With DFT-HSE06, we obtain for weberite-type Ag2NiCrF7 in Imma a calculated band-gap energy of 3.52 eV.

Calculations on CsDyMgCl6 in P312 with DFT-HSE06 (remark: 4f levels left out) yield a calculated band-gap energy of 6.76 eV.

With GW (G₀W₀@r2SCAN), we obtain for hexagonal magnesium titanium oxide (Mg2Ti3O8) in P63mc a calculated band-gap energy of 4.88 eV.

With DFT-HSE06, we obtain for monoclinic rubidium dysprosium holmium oxide (Rb3DyHo2O6) in C2/m (remark: 4f levels left out) a calculated band-gap energy of 5.09 eV.

With DFT-HSE06, we obtain for Y8GeSi3Te4 in R-3m a calculated band-gap energy of 0.00 eV.

With DFT-HSE06, we obtain for Ba2Cu3O4Br2 in I4/mmm a calculated band-gap energy of 1.99 eV.

Calculations on C26H20N2S6 in P-1 with DFT-HSE06 yield a calculated band-gap energy of 1.07 eV.

With r2SCAN+rVV10, we obtain for monoclinic cesium iron plutonium sulfide (CsFePuS3) in P21/m a calculated band-gap energy of 0.00 eV.

With GW (G₀W₀@r2SCAN), we obtain for orthorhombic YPS in Pnma a calculated band-gap energy of 0.95 eV.

Calculations on tetragonal C9H20Br4ClN in I-4 with DFT-HSE06 yield a calculated band-gap energy of 3.99 eV.

With DFT-r2SCAN, we obtain for K3DyV2O8 in P-3m1 (remark: 4f levels left out) a calculated band-gap energy of 3.80 eV.

With DFT-r2SCAN, we obtain for tetragonal barium cobalt ruthenium germanide (BaCoRuGe2) in I-4m2 a calculated band-gap energy of 0.00 eV.

With r2SCAN+rVV10, we obtain for tetragonal strontium lanthanum telluride (SrLa4Te5) in I4/mmm a calculated band-gap energy of 0.00 eV.

Calculations on Ag2CuMgF6 in P21/c with DFT-HSE06 yield a calculated band-gap energy of 3.91 eV.

Calculations on orthorhombic copper titanium sulfide (Cu2TiS3) in Cmc21 with DFT-HSE06 yield a calculated band-gap energy of 0.94 eV.

Calculations on monoclinic sodium lithium cerium sulfide (Na3LiCe2S6) in C2/m with DFT-HSE06 yield a calculated band-gap energy of 2.45 eV.

Calculations on monoclinic Sc-Ag-Zn compound Sc3Ag2Zn4 in C2/m with DFT-r2SCAN yield a calculated band-gap energy of 0.00 eV.

With DFT-HSE06, we obtain for cubic cesium rubidium silver fluoride (Cs2RbAgF6) in Fm-3m a calculated band-gap energy of 3.11 eV.

Calculations on monoclinic Sr4CmTi5O15 in C2/m with r2SCAN+U yield a calculated band-gap energy of 0.00 eV.

With DFT-HSE06, we obtain for tetragonal thallium zinc selenide (Tl2ZnSe4) in I-4 a calculated band-gap energy of 1.00 eV.

When RbCuZrSe3 (Cmcm) is measured, the band gap is 0.95 eV (diffuse reflectance). With r2SCAN+rVV10, we obtain for monoclinic rubidium copper zirconium selenide (RbCuZrSe3) in P21/m a calculated band-gap energy of 0.43 eV.

Calculations on tetragonal Ni-Mn-Al compound Ni2MnAl in P4/mmm with DFT-r2SCAN yield a calculated band-gap energy of 0.00 eV.

With DFT-HSE06, we obtain for rhombohedral strontium tantalum fluoride (SrTaF6) in R-3m a calculated band-gap energy of 2.30 eV.

With DFT-r2SCAN, we obtain for monoclinic V-Ru-Pt compound V2RuPt2 in C2/m a calculated band-gap energy of 0.00 eV.

Calculations on orthorhombic Sr-Mg compound SrMg in Cmcm with DFT-r2SCAN yield a calculated band-gap energy of 0.00 eV.

Calculations on monoclinic Ag4OF2 in C2/m with DFT-HSE06 yield a calculated band-gap energy of 0.00 eV.

With DFT-HSE06, we obtain for Mg9Si5 in P63/m a calculated band-gap energy of 0.17 eV.

With DFT-r2SCAN, we obtain for orthorhombic Fe-Ni-Al compound Fe2NiAl3 in Pmmm a calculated band-gap energy of 0.00 eV.

With DFT-r2SCAN, we obtain for PtAuZn6 in R-3m a calculated band-gap energy of 0.00 eV.

Calculations on tetragonal RbTlGeI4 in I4mm with DFT-HSE06 yield a calculated band-gap energy of 1.17 eV.

With DFT-HSE06, we obtain for monoclinic Pb2O(SeO4) in C2/m a calculated band-gap energy of 3.67 eV.

With GW (G₀W₀@r2SCAN), we obtain for monoclinic rubidium chromium oxide (RbCr3O8) in C2/m a calculated band-gap energy of 2.79 eV.